PBEsol gives rhombohedral GaScO3 [#161] (uniaxially strained by -1% along [0001]) (remark: doubtful) a direction-averaged hole mass m_h (harmonic mean) of 1.964 m0.

PBEsol predicts that ScNbC2 [R-3m] has a lattice constant a of 3.175 angstrom, a unit-cell edge length c of 15.78 angstrom, a density of 5.852 g/cm3, an average nearest-neighbour interatomic distance of 2.236 angstrom, a minimum first-shell coordination distance d_min of C of 2.215 angstrom and a maximum first-shell bond length around carbon of 2.299 angstrom.

B3LYP predicts that trigonal GaIn3Se3S [#156] (-3% isotropic strain within the (0001) plane) has a calculated smallest direct gap of 2.178 eV.

PBE+D3(BJ) gives Zn2PBr [R3m] (+2% biaxial strain in the (0001) plane) a lattice strain perpendicular to the (0001) planes of -1.062 %.

PBEsol+D3(BJ) predicts that cubic CaSO4 (calcium sulphate) [#216] (uniaxially strained by -1% along [111]) (remark: doubtful) has a direction-averaged hole mass m_h (harmonic mean) of 3.429 m0.

PBEsol predicts that tetragonal Zr2CN [#123] has a lowest zone-centre optic mode frequency (negative when imaginary) of 215.8 cm^-1.

PBEsol predicts that MgNbSc2 [Pmm2] (at 8 GPa) (remark: doubtful: the average over energy may be far from the value at the Fermi level itself, and can even change the other way) has a near-Fermi-level density of states (DOS, window half-width ≈ 0.2 eV) of 1.134 states/eV per atom.

GLLB-SC gives Ge5SiN8 [Pm] (+2.25% uniaxial strain along [010], other dimensions held) a calculated smallest direct gap of 3.554 eV.

MACE-MPA-0 (machine-learned potential) predicts that MgTl2N2 [R-3m] has a VRH shear modulus G of 31.64 GPa, an E_Hill of 84.24 GPa, a C11 of 134.7 GPa, a C12 of 64.03 GPa, a C13 of 39.68 GPa and a C33 of 196.3 GPa.

PBEsol predicts that monoclinic NiPtCo2Si4 [#6] (pressure: 4.5 GPa) has a lattice constant a of 5.156 angstrom, a b of 3.287 angstrom, a unit-cell edge length c of 5.760 angstrom, a density of 8.233 g/cm3, an average nearest-neighbour interatomic distance of 2.275 angstrom and a minimum first-shell coordination distance d_min of Si of 2.213 angstrom.

PBEsol predicts that trigonal ZrSiGe2 [#156] has a density of 4.543 g/cm3, an average nearest-neighbour interatomic distance of 2.489 angstrom, a lattice constant a of 3.962 angstrom, a unit-cell edge length c of 21.34 angstrom and a Zr-site bond length averaged over the 4 nearest neighbours of 2.620 angstrom.

PBE gives Al [Fm-3m] a Debye temperature derived from elastic moduli of 455.6 K. When it is measured, the Debye temperature is 428 K (referred to 0 K).

PBEsol gives tetragonal FeZnO2 [#123] a magnetization M of 1.01 μB per atom.

PBEsol predicts that hexagonal Mn5Si3 [#193] has a lattice constant a of 6.680 angstrom, a unit-cell edge length c of 4.543 angstrom, a density of 6.789 g/cm3, an average nearest-neighbour interatomic distance of 2.288 angstrom, a minimum first-shell coordination distance d_min of Si of 2.293 angstrom and a maximum first-shell bond length around silicon of 2.679 angstrom. Experiment gives it a = 6.912, c = 4.812 Å and a density of 6.02 g/cm³ (X-ray).

LAK predicts that TaNbCN [Cm] (-3.6% uniaxial strain along [010]) has a cell volume per atom of 11.1 A^3/atom.

PBE predicts that orthorhombic PbZrO3 (PZO) [#38] (-2% isotropic strain within the (001) plane) has a cell volume per atom of 14.7 A^3/atom. When unstrained PbZrO3 (Amm2) is measured, the volume is 14.36 Å³/atom (diffraction).

PET-OMat-S (machine-learned potential) gives In2AlSbAs2 [Imm2] (remark: without LO-TO splitting) a highest Γ-point phonon frequency of 323 cm^-1.

PBEsol gives monoclinic Al3Cu2AgO6 [#12] (-1.5% isotropic strain within the (001) plane) a direction-averaged hole mass m_h (harmonic mean) of 1.357 m0, an energy relative to the unstrained structure of 3.407 meV per atom and an average of the two in-plane principal stresses (tension taken as positive) of -3.368 GPa.

PBEsol predicts that normal spinel manganese gallate (remark: without LO-TO splitting) has a highest Γ-point phonon frequency of 667 cm^-1.

GW (G0W0 from PBEsol) gives 2H β-gallium(II) selenide a calculated band-gap energy of 1.63 eV. In the lab, it shows a band gap of 2.0 eV.

optB88-vdW predicts that rhombohedral Ga2InScN4 [#160] has a calculated smallest direct gap of 1.476 eV.

HSE06@PBE gives monoclinic Sn4AsF4Cl [#8] (+2% isotropic strain within the (010) plane) a calculated smallest direct gap of 1.141 eV.

vdW-DF gives AgO4I [I-42m] (+2% biaxial strain in the (001) plane, other dimensions held) an energy relative to the unstrained structure of 3.851 meV per atom and an average of the two in-plane principal stresses (tension taken as positive) of 1.506 GPa.

LDA predicts that trigonal B2CTe [#156] has a bulk modulus K of 81 GPa.